Calculated properties

hexagonal HgBaO₂ (P6₃22, hexagonal) by r²SCAN => formation energy per atom -1.73 eV atom⁻¹
Ni2Sc3B2N3 (I4/mmm) by r²SCAN => net magnetic moment μ 0.00 μ_B/atom
rhombohedral RuK₂SbO₆ (R3, rhombohedral) by r²SCAN => formation energy per atom -1.56 eV atom⁻¹
cubic Sc₄H₇ (P-43m, cubic) by r²SCAN => net magnetic moment μ 0.00 μ_B/atom
monoclinic NiSr₂PoO₆ (P2₁/c, monoclinic), transition: Néel by r2SCAN+U fit to orders, mean field => MFA antiferromagnetic transition temperature T_N by energy-mapping analysis 107 K
monoclinic NiRuO₄H (Cc, monoclinic) by r²SCAN => formation energy per atom -1.13 eV atom⁻¹
triclinic Nb₃S₅ (P1, triclinic) by PBE => mean atomic volume 18.4 Å^3/atom
tetragonal V₂MgO₆ (I4/mmm, tetragonal) by r²SCAN => calculated density 1.49 g/cc, E_coh per atom 5.74 eV atom⁻¹
orthorhombic TiRhLiO₄ (Pmc2₁, orthorhombic) by r²SCAN => net magnetic moment μ 0.00 μ_B/atom
tetragonal AgNaCs₂Cl₆ (I4/mmm, tetragonal) by r2SCAN+rVV10 => formation energy per atom -1.58 eV atom⁻¹
orthorhombic Cu₂Mg₅Gd (Immm, orthorhombic) by PBE => calculated density 3.97 g/cc, decomposition energy (negative if stable) 33 meV/atom, E_coh per atom 2.37 eV atom⁻¹, Fermi-level density of states 0.61 per eV per atom
hexagonal RhSeCl (P6₃mc, hexagonal) by HSE06 => computed band-gap energy 2.20 eV [observed: band gap = 1.4 eV (powder, 295 K, transmission EELS onset)]
Be5Se3S2 (Cmc21) by HSE06 => computed band-gap energy 4.08 eV
antiperovskite Mg₃SbN by AFQMC on cohesion (against r2SCAN) => ΔE_coh (AFQMC − DFT) 0.02 eV atom⁻¹
tetragonal NiFe₂P (I-4, tetragonal) by r²SCAN => calculated density 7.52 g/cc, decomposition energy (negative if stable) 15 meV/atom, E_coh per atom 4.66 eV atom⁻¹, Fermi-level density of states 0.57 per eV per atom
monoclinic Tc₂YNaO₆ (P2₁/m, monoclinic) by r²SCAN => largest atom-resolved magnetic moment 1.53 μB, saturation magnetisation μ_0M_s 0.00 T, ferromagnetic stabilization energy relative to the lowest competing magnetic order -220 meV per magnetic atom